Computed values

compound  theory  shear modulus μ [GPa]  Young's modulus E [GPa]  expt.
thortveitite (Sc2Si2O7)  DFT (r2SCAN)  78  204  Young's modulus = 229 GPa (beta (type C), ceramic, 300 K, nanoindentation)